Calculated properties

LDA run on As2S3 (space group P21/c), sheet, 1 layer (remark: doubtful: it includes the strain energy of another functional's geometry) finished: formation energy = -0.1 eV per atom
PBE run on Ta3Hf5Si8 (space group Pmm2) finished: formation energy = -0.4 eV per atom
PBEsol run on tetragonal HfSnSi2O8 (space group #82) finished: formation energy = -2.6 eV per atom
PBEsol run on In2O3 (space group Pbcn) (remark: doubtful: it includes the strain energy of another functional's geometry) finished: formation energy = -1.6 eV per atom [measured: In2O3 (Ia-3): formation enthalpy = -925.8 kJ/mol (298 K, Kubaschewski thermochemical tables)]